Simulation summary

[rev-vdW-DF2] O₂Se in P4₂/mbc, shear strain of +6.75% between the [110] and [001] directions: calculated smallest direct gap = 3.559 eV
[r2SCAN+rVV10] CdGe2Br6 in C2/m: formation energy = -0.91 eV per atom
[GGA-PBEsol] cubic O₃W, shear strain of +4.5% between the [110] and [001] directions: calculated band gap = 0.51 eV [observed: O3W (P21/c): band gap 2.8 eV (n-type)]
[HSE06] LiAgHgSnS3Te in Cc (remark: doubtful: it includes the strain energy of another functional's geometry): energy relative to the P1 order = 70.55 meV/atom
[PET-OMAD-S (machine-learned potential)] S₂Sb₂Te in I4/mmm: lowest optical phonon at the zone centre (negative if imaginary) = -70.31 cm⁻¹
[r²SCAN] AgCl₅Mg₂ in Cmcm: volume = 22.8 Å³ per atom
[HSE06] CoGe₂IrTi₂ in Pmc2₁: calculated band gap = 0.00 eV
[GGA-PBEsol] Sc4CoCu3 in Pmm2: formation energy = -0.25 eV per atom
[TASK] AlGaK₂S₄ in C2 (remark: doubtful): mean electron effective mass = 4.44 electron masses
[BEEF-vdW] Ba₃Cu₄Sb₄ in C2/m, pressure: 4 GPa: density of states within about 0.4 eV of the Fermi level = 0.240 states/eV per atom
[mTASK] ilmenite CdO₃Ti in R-3: calculated smallest direct gap = 4.383 eV [observed: CdO3Ti (R-3): band gap 4.03 eV (film, 174.85 nm, UV-Vis transmission)]
[r²SCAN] Ni₇Pd₂Pt₂ in C2/m: density of states within about 0.4 eV of the Fermi level = 1.115 states/eV per atom, spin polarisation near the Fermi level = -72.79 %, largest spin moment on one atom = 0.871 μB